BaCeSn2S6 (Pmc21): theory against experiment

Density: calculated: r2SCAN 4.78 g/cm³ | experiment: 4.899 g/cm³ (orthorhombic, calculated from X-ray cell)
Volume: calculated: r2SCAN 24.55 Å³/atom | experiment: 23.97 Å³/atom (153 K, diffraction)